We ran MACE-MPA-0 (machine-learned potential) on BiGaZr2Te2 (P-4m2) and found that its cell volume per atom is 24.0 Å³ per atom.
We ran DFT-PBEsol on ZnCdSn2O4 (P4/mmm) and found that its formation energy per atom is -0.94 eV per atom.
We ran DFT-PBEsol on NaCl-type NaBr (-2.4% biaxial strain in the (001) plane) (remark: without LO-TO splitting) and found that its highest-frequency Γ mode without LO–TO splitting is 165 cm-1. Experiment gives NaBr (Fm-3m) a highest zone-centre phonon of 135 cm⁻¹ (film, far-infrared transmission).
We ran DFT-PBE on B2 AuMg (+3% biaxial strain in the (111) plane) (remark: without LO-TO splitting) and found that its highest-frequency Γ mode without LO–TO splitting is 202 cm-1.
We ran DFT (r2SCAN) on tetragonal Ni3La4O10 and found that its highest spin magnetic moment among all atomic sites is 1.330 μ_B.
When MnLu2GeTe5 (P3m1) (on the lattice of Sc2MnGeTe5) is calculated with DFT (LDA), the highest spin magnetic moment among all atomic sites is 3.962 μ_B.
We ran MACE-MPA-0 (machine-learned potential) on AlIn4P2Sb3 (R3m) (+2.25% biaxial strain in the (0001) plane) and found that its cell volume per atom is 31.5 Å³ per atom.
When GaAlO3 (R3c) is calculated with HSE06@PBE, the calculated electronic band gap is 5.68 eV. When GaAlO3 (alloy, R-3c) is measured, the band gap is 6.45 eV (film, XPS energy-loss onset).
We ran DFT-PBE on BaPTe3 (P2_1/c) and found that its electron band mass is 0.47 m₀.
When InFe2Co4Ge (P4/nmm) is calculated with DFT-PBE, the formation energy per atom is -0.06 eV per atom.
We ran SevenNet-l3i5 (machine-learned potential) on NaSb (P4/mmm) and found that its cell volume per atom is 26.4 Å³ per atom. In experiments on NaSb (P21/c), the volume is 29.80 Å³/atom (diffraction).
We ran PET-MAD-S 1.6 (machine-learned potential) on IrScAs (P-62m) and found that its cell volume per atom is 16.4 Å³ per atom.
When AlAuF4 (Cmmm) is calculated with PBE+D4, the calculated Eg^dir is 0.846 eV.
When MoReN2O2 (Pc) is calculated with DFT-PBE, the N(E) within ~0.4 eV of EF is 0.327 states/eV per atom.
We ran DFT-PBEsol on BaPbZr2O6 (Cm) (-1.5% biaxial strain in the (100) plane) and found that its cell volume per atom is 14.3 Å³ per atom.
We ran rev-vdW-DF2 on NbOCl3 (P-42_1m) (+2.4% uniaxial strain along [100]) and found that its strain energy is 0.239 meV per atom and its axial stress under uniaxial loading (tensile positive) is 0.261 GPa.
When Cs2Ba2Cl3Br3 (Pmm2) (on the lattice of Cs2Pb2Cl3Br3) is calculated with DFT-PBEsol, the electron band mass is 0.41 m₀.
We ran DFT (r2SCAN) on HfGeO4 (C2/m) and found that its density is 6.816 g/cc, its average distance from each atom to its closest neighbor is 1.834 Å, its lattice constant b is 3.858 Å, its c-axis lattice parameter is 7.138 Å, its conventional-cell β is 111.6 deg and its d_avg (Ge site to first-shell neighbours) is 1.975 Å.
We ran GFN1-xTB (tight binding) on a 2D slab of MoWS4 and found that its electron band mass is 0.49 m₀.
We ran HSE06@PBE on Ge3Si3N8 (C2) (+1.2% biaxial strain in the (010) plane) and found that its calculated electronic band gap is 4.08 eV.
We ran DFT-PBEsol on InCu2ScO4 (P-3m1) (-1% biaxial strain in the (0001) plane) and found that its calculated Eg^dir is 1.101 eV.
When Ti3SrBa2O9 (Pm) (+1.2% biaxial strain in the (001) plane) is calculated with rigid-ion Morse (force field) (remark: doubtful), the cell volume per atom is 12.7 Å³ per atom.
When CdZnSeTe (Pmm2) (-1.6% biaxial strain in the (100) plane) is calculated with BLYP+D3, the cell volume per atom is 28.6 Å³ per atom.
We ran DFT (LDA) on LaYSc2O6 (Cm) (+1.5% uniaxial strain along [100]) and found that its cell volume per atom is 12.8 Å³ per atom.
We ran PBE+D3(BJ) on Mo3TaS6Se2 (P3m1) (-4.5% biaxial strain in the (0001) plane) and found that its cell volume per atom is 16.9 Å³ per atom.
We ran PET-MAD-S 1.6 (machine-learned potential) on Zn2STe (P3m1) (at 0.5 GPa) (remark: without LO-TO splitting) and found that its highest-frequency Γ mode without LO–TO splitting is 295 cm-1.
When Ni3CoFe4 (I4/mmm) (+3% uniaxial strain along [001]) is calculated with WC, the net magnetic moment μ is 1.68 μ_B/atom.
When MgOsYLu (F-43m) is calculated with PET-MAD-S 1.6 (machine-learned potential) (remark: without LO-TO splitting), the highest-frequency Γ mode without LO–TO splitting is 274 cm-1.
When Cd2Hf3Ca3C2 (P-4m2) (+3% biaxial strain in the (001) plane) is calculated with DFT-PBEsol, the calculated electronic band gap is 0.00 eV.
When Pb2HfTiO6 (P4mm) (-1.5% biaxial strain in the (100) plane) is calculated with DFT-PBE, the cell volume per atom is 13.6 Å³ per atom.
When Al3Ag2Co2 (Cm) (-1% uniaxial strain along [001]) is calculated with DFT-PBE, the N(E) within ~0.2 eV of EF is 0.501 states/eV per atom, the strain energy is 0.574 meV per atom and the axial stress under uniaxial loading (tensile positive) is -1.177 GPa.
When HfZr3O8 (P-4m2) is calculated with GW (G0W0@PBE), the calculated Eg^dir is 5.711 eV.